Within PBE+D3(BJ), copper antimony diselenide (Pnma) (fixed CuSbS₂ cell) is found to have an average nearest-neighbor distance of 2.374 Å and a Se-site bond distance averaged over the first neighbor shell of 2.366 Å.

Within MACE-MPA-0 (machine-learned potential), TlLiTi4O8 (F-43m) is found to have a ΔHf of -2.65 eV per atom.

cubic barium titanate was studied in optB86b-vdW (remark: doubtful), where its reciprocal of the direction-averaged inverse hole effective mass equals 1.121 m_e.

Ti₃NbO₈ (P2/m) (shear strain of +4.5% between the [010] and [001] directions) was studied in GGA-PBE, where its E(ε) − E(0) equals 6.953 meV atom⁻¹ and its shear stress equals 4.492 GPa.

Within GFN1-xTB (tight binding), Mo₂W₂S₅Se₃ (P3m1) (biaxial ε∥ = +3.6%, (0001) plane) (remark: doubtful: it relaxed to a cell whose proportions differ from the given one's by over 8%) is found to have an E(ε) − E(0) of 27.23 meV atom⁻¹ and a ⟨σ∥⟩ (tension positive) of 6.352 GPa.

Within MACE-MPA-0 (machine-learned potential), ordered Sn₀.₂Si₀.₈C (Imm2) (biaxial ε∥ = -1%, (001) plane) is found to have an E(ε) − E(0) of 2.366 meV atom⁻¹ and a ⟨σ∥⟩ (tension positive) of -3.292 GPa.

ZnGaAlO₄ (R3m) was studied in MACE-MPA-0 (machine-learned potential), where its V/N equals 10.7 A^3/atom.

In the lab, ReO3 (Pm-3m) shows a volume of 13.02 Å³/atom (diffraction). Within optB88-vdW, cubic rhenium trioxide (Pm3̄m) is found to have a V/N of 13.3 A^3/atom.

Within PET-OMat-S (machine-learned potential), γ′-Fe₄C (Pm3̄m) (biaxial ε∥ = +1%, (001) plane) is found to have a V/N of 10.8 A^3/atom.

ordered Hf₀.₅Zr₀.₅N (Pmma) (biaxial ε∥ = -2.4%, (010) plane) was studied in GGA-PBE, where its near-Fermi-level density of states (DOS, window half-width ≈ 0.2 eV) equals 0.242 states/eV per atom, its E(ε) − E(0) equals 25.40 meV atom⁻¹ and its ⟨σ∥⟩ (tension positive) equals -14.55 GPa.

As measured, AlSb (F-43m) has a volume of 28.86 Å³/atom (diffraction). Within PBE+D3(BJ), wurtzite AlSb (P63mc) is found to have a V/N of 29.0 A^3/atom.

MoNiSi2 (Pmn21) (on the lattice of TiNiSi2) was studied in GGA-PBEsol, where its near-Fermi-level density of states (DOS, window half-width ≈ 0.2 eV) equals 0.451 states/eV per atom.